Computed values

ordered Ge₀.₇₅Sn₀.₂₅ [P4̄m2], -2% biaxial strain in the (100) plane by rSCAN => atomic volume 25.2 Å3/atom
SbAsF₆ [Pm] by PBE+D3(BJ) (remark: doubtful) => atomic volume 16.7 Å3/atom
LaCu₂ [P6/mmm] by r²SCAN => atomic volume 20.6 Å3/atom [experiment: volume 20.81 Å³/atom (diffraction)]
GaAlO₃ [R3̄] by SevenNet-l3i5 (machine-learned potential) => atomic volume 9.4 Å3/atom
ordered GaTe₀.₅Se₀.₅ [P6₃mc], +1.5% biaxial strain in the (0001) plane by PET-MAD-S 1.6+D3(BJ) (machine-learned potential) => atomic volume 27.8 Å3/atom
TiVWGe6 [P2], +2.4% uniaxial strain along [010] by GGA-PBE => atomic volume 15.7 Å3/atom
Cu₄In₃Sn [Pmm2], -1.2% uniaxial strain along [001] by MACE-MPA-0 (machine-learned potential) => atomic volume 18.3 Å3/atom
Fe₂CoNi [P4/mmm], -2.25% uniaxial strain along [100] by MEAM (force field) => atomic volume 11.4 Å3/atom